When MnGeSSe (space group Pm) is calculated with DFT-LDA, the net moment is 1.18 μB/atom.

We ran DFT (PBEsol) on ScAlN₂ (space group C2/m) (-1.6% equibiaxial strain in (010)) (remark: without LO-TO splitting) and found that its top optical phonon is 735 cm-1.

We ran DFT (PBE) on Yb₂SO (space group P4/mmm) (remark: doubtful) and found that its elastic constant C44 is 49.56 GPa, its Poisson's ratio (Hill average) is 0.182, its longitudinal speed of sound in a polycrystal is 4.223 km/s, its transverse speed of sound in a polycrystal is 2.633 km/s and its elastic Debye temperature is 329.0 K.

We ran PET-OMAD-S (machine-learned potential) on α-WB (space group I41/amd) (-4.5% uniaxial strain along [001]) and found that its energy relative to the unstrained cell is 28.84 meV/atom and its uniaxial stress, positive in tension is -20.98 GPa.

When TaNbCN (space group P4/mmm) is calculated with DFT (PBE) (remark: without LO-TO splitting), the top optical phonon is 545 cm-1.

When TiMo (space group Cmmm) (at 16 GPa) is calculated with DFT (PBE), the lattice constant a is 3.088 Å, the lattice constant b is 4.553 Å, the lattice constant c is 4.195 Å, the density is 8.098 g/cm³, the mean distance to the nearest neighbour is 2.604 Å and the shortest distance from Ti to its first shell of neighbours is 2.604 Å.

When Co3Cu4Al5 (space group Cmm2) (on the lattice of Ir3Cu4Al5) is calculated with DFT (PBEsol), the mean distance to the nearest neighbour is 2.372 Å and the mean distance from the Co site to its first shell of neighbours is 2.799 Å.

When CdZnTe2 (space group P3m1) (+3% biaxial strain in the (0001) plane, other dimensions held) is calculated with PET-OMAD-S (machine-learned potential) (remark: without LO-TO splitting), the top optical phonon is 162 cm-1.

We ran DFT-LDA on FeCo₂Ni₃ (space group P2/m) (+1% equibiaxial strain in (001)) and found that its lattice constant a is 4.294 Å, its lattice constant b is 2.433 Å, its lattice constant c is 5.919 Å, its density is 9.396 g/cm³, its mean distance to the nearest neighbour is 2.400 Å and its shortest distance from Co to its first shell of neighbours is 2.400 Å.

When Sb₂S₃ (space group C2/m) is calculated with PBE+D3(BJ), the density is 4.736 g/cm³, the mean distance to the nearest neighbour is 2.514 Å, the lattice constant a is 14.01 Å, the lattice constant b is 3.797 Å, the lattice constant c is 9.002 Å and the β of the conventional cell is 95.66 °. Measurements on Sb2S3 (black, Pnma) find a density of 4.64 g/cm³ (298 K).

When Hf2VWMn4 (space group R-3m) (on the lattice of Ti2VWMn4) is calculated with revPBE, the density of states within about 0.2 eV of the Fermi level is 0.585 states/eV per atom.

When TiSiC₂ (space group P3m1) is calculated with DFT-LDA (remark: doubtful: it includes the strain energy of another functional's geometry), the energy of formation is -0.13 eV/atom.

When SrY₂CoO₅ (space group Immm) ((110)-layered antiferromagnetic order) is calculated with r2SCAN meta-GGA (remark: doubtful: it includes the strain energy of another functional's geometry), the energy relative to the ferromagnetic start is -150.4 meV per Co atom.

We ran HSE06@PBE on W3MoS8 (space group P-6m2) and found that its calculated band gap is 1.42 eV. In experiments on Mo0.25W0.75S2 (alloy, P63/mmc), the optical gap is 1.9 eV (1 layer, reflectance contrast at room temperature).

When RuNi₄Si₁₀ (space group R3̄m) is calculated with SevenNet-0 (machine-learned potential) (remark: without LO-TO splitting), the top optical phonon is 353 cm-1.

We ran GFN1-xTB (tight binding) on InGa₂Al₃P₆ (space group Pm) (+1.5% equibiaxial strain in (010)) and found that its volume is 22.8 Å³/atom.

We ran DFT (PBE) on ScCdInC₂ (space group P4̄m2) and found that its lowest optical phonon at the zone centre (negative if imaginary) is -48.64 cm⁻¹.

When Sn2GeSiO8 (space group P2/m) (-3% biaxial strain in the (001) plane) is calculated with r²SCAN+D3(BJ), the energy relative to the unstrained cell is 20.54 meV/atom and the mean in-plane stress, positive in tension is -10.76 GPa.

We ran MACE-MPA-0 (machine-learned potential) on SnZnS2 (space group P4/mmm) and found that its volume is 20.9 Å³/atom.

We ran DFT-LDA on an isolated sheet of GeS (in-plane uniaxial ε = +2.4%, ⊥ shortest lattice translation) and found that its energy relative to the unstrained cell is 0.584 meV/atom and its uniaxial stress, positive in tension is 0.202 N/m.

We ran MACE-MPA-0 (machine-learned potential) on In₄Ga₃P₂As₅ (space group R3m) and found that its volume is 26.4 Å³/atom.

We ran HSEsol on In₂PAs (space group P3m1) (+2% equibiaxial strain in (0001)) and found that its calculated smallest direct gap is 0.461 eV.

We ran DFT (PBE) on SiSn (space group P6₃mc) and found that its volume is 27.8 Å³/atom.

When LuCuNCl (space group P3m1) is calculated with DFT (PBEsol), the calculated smallest direct gap is 2.074 eV.